Computed values

With GGA-PBEsol, we obtain for copper diphosphide [P21/c, monoclinic] (under uniaxial strain of +2.4% in the [010] direction) (remark: doubtful) a mean electronic relative permittivity of 17.63 and a long-wavelength refractive index (mean over directions) of 4.199. Experiment gives CuP2 (monoclinic, P21/c) an electronic permittivity of 10.5 (film, 300 K, spectroscopic ellipsometry).